Computed values

Calculations on Ta2O5 (Pmmn) with PET-OMat-S (machine-learned potential) yield a volume of 14.1 Å³ per atom. In the lab, Ta2O5 (Pmmm) shows a volume of 12.73 Å³/atom (diffraction).

Calculations on GeSi7 (P-43m) with GFN1-xTB (tight binding) (remark: without LO-TO splitting) yield a top optical phonon of 439 cm⁻¹.

Calculations on Cu2 Li1 (P3̄m1, trigonal) (at the lattice parameters of LiAg₂) with PBE+D3 yield a density of states within about 0.2 eV of the Fermi level of 0.320 states/eV per atom and a mean Fermi velocity of 10.63 10⁵ m/s.

With HSE06, we obtain for NaGaO2 (P3m1) a calculated band gap of 1.67 eV.

With PET-OMat-S (machine-learned potential), we obtain for Nb1 W1 (Cmmm, orthorhombic) (uniaxially strained by +0.75% along [010]) (remark: without LO-TO splitting) a top optical phonon of 218 cm⁻¹.

Calculations on a 2D sheet of Hf1 Se4 Ti1 (uniaxially strained by +1% along a shortest lattice vector) with PBE yield a transverse strain in the plane of -0.193 %.

With r²SCAN, we obtain for Al1 B3 N4 (Imm2, orthorhombic) (at 4 gigapascals) (remark: doubtful) a hole mass (harmonic mean over directions) of 1.130 m_e.

With r²SCAN, we obtain for In6AlGaSe8 (Amm2) (on the lattice of In6AlGaTe8) a calculated band gap of 1.26 eV.

With SevenNet-0 (machine-learned potential), we obtain for Ga1 In1 N5 Sc3 (R3m, rhombohedral) a volume of 11.4 Å³ per atom.

With GLLB-SC, we obtain for Ba1 O6 Sr1 Ti2 (I4mm, tetragonal) (under uniaxial strain of +4.5% in the [100] direction, other dimensions fixed) (remark: doubtful) a hole mass (harmonic mean over directions) of 1.327 m_e.

Calculations on O6 Sb1 V2 (P4₂nm, tetragonal) with r²SCAN yield a largest spin moment on one atom of 1.720 μB.

With r²SCAN, we obtain for Al8 Cu1 Ni1 Ti2 (P4/mmm, tetragonal) (remark: doubtful) a volume of 18.2 Å³ per atom.

With PET-OMAD-S (machine-learned potential), we obtain for WC (F-43m) an energy relative to the WC type structure of 776.8 meV/atom.

Calculations on C1 Hf1 Ti1 (R3m, rhombohedral) ((101̄0)-plane biaxial strain: +1.5%) with PBE yield a volume of 15.2 Å³ per atom.

With PBE, we obtain for cubic HfO₂ (Fm3̄m, cubic) (remark: without LO-TO splitting) a top optical phonon of 572 cm⁻¹. Experiment gives HfO2 (P21/c) a highest zone-centre phonon of 773 cm⁻¹ (Raman scattering).

Calculations on Ge1 Si1 Ta1 (I4mm, tetragonal) (uniaxially strained by +2% along [110]) with PBE yield a lattice constant a of 3.378 Å, a lattice constant c of 8.350 Å, a density of 9.820 g/cm³, a mean distance to the nearest neighbour of 2.731 Å, a shortest distance from Si to its first shell of neighbours of 2.719 Å and a longest distance from Si to its first shell of neighbours of 2.833 Å.

With LDA, we obtain for Cd2 Se3 Sn1 (I4/mmm, tetragonal) an energy of formation of -0.45 eV per atom.

Calculations on YScGa6N8 (C2/m) with r²SCAN yield an energy of formation of -0.55 eV per atom.

With r²SCAN, we obtain for Al1 Na3 P2 (C2/c, monoclinic) ((001)-plane biaxial strain: -1.5%) a calculated smallest direct gap of 2.242 eV.

Calculations on Ga3 In1 P4 (R3m, rhombohedral) ((0001)-plane biaxial strain: +3%) with PBEsol (remark: doubtful) yield a mean electronic relative permittivity of 11.74 and a long-wavelength refractive index (mean over directions) of 3.426.

With PBEsol, we obtain for In3 P4 Tl1 (P3m1, trigonal) (remark: doubtful: the gap is so narrow that the bands may be crossed or inverted) a calculated band gap of 0.11 eV.

Calculations on Al4 Ga1 P2 Sb3 (R3m, rhombohedral) ((101̄0)-plane biaxial strain: -1.5%) with PBEsol yield a volume of 24.9 Å³ per atom.

With PBEsol, we obtain for CsHClF (Ima2) (remark: doubtful) a shortest distance from F to its first shell of neighbours of 1.029 Å and a longest distance from F to its first shell of neighbours of 1.029 Å.

Calculations on Ge1 Si2 (C2/m, monoclinic) with PBEsol yield a lattice constant a of 20.27 Å, a lattice constant b of 3.901 Å, a lattice constant c of 6.756 Å, a density of 3.397 g/cm³, a mean distance to the nearest neighbour of 2.374 Å and a β of the conventional cell of 109.4 °.

Calculations on MnAgP (P-62m) with RPBE (remark: not the ground state) yield a net moment of 1.46 μB per atom.

Calculations on In1 N4 Sc1 Y2 (C2/m, monoclinic) (uniaxially strained by -2.4% along [001]) with PBEsol yield a static permittivity of 47.6.

Calculations on C1 Mo2 P3 Ru2 (P3m1, trigonal) with PET-MAD-S 1.6 (machine-learned potential) yield a volume of 13.1 Å³ per atom.

Calculations on Li1 Mn1 Mo2 O8 (C2/c, monoclinic) with PBE+U yield an energy of formation of -2.09 eV per atom.

Calculations on In3AlP2As2 (R3m) with PET-OMAD-S (machine-learned potential) yield a shear modulus (Hill average) of 29.13 GPa, a Young's modulus (Hill average) of 75.54 GPa, an elastic constant C11 of 107.3 GPa, an elastic constant C12 of 42.37 GPa, an elastic constant C13 of 35.88 GPa and an elastic constant C33 of 114.4 GPa.

Calculations on Ag1 Cu2 Pt1 (R3̄m, rhombohedral) with PET-OMat-S (machine-learned potential) yield a volume of 14.4 Å³ per atom.

With PBEsol, we obtain for Nb (Im3̄m, cubic) ((001)-plane biaxial strain: -1.5%) a calculated band gap of 0.00 eV. In experiments on unstrained Nb (Im-3m), the band gap is 0 eV (a metal, no gap).

With PBEsol, we obtain for Hf1 O6 Si1 Sn1 (P2, monoclinic) (uniaxially strained by +2% along [010]) a longest distance from Si to its first shell of neighbours of 1.627 Å and a mean transverse strain of -0.909 %.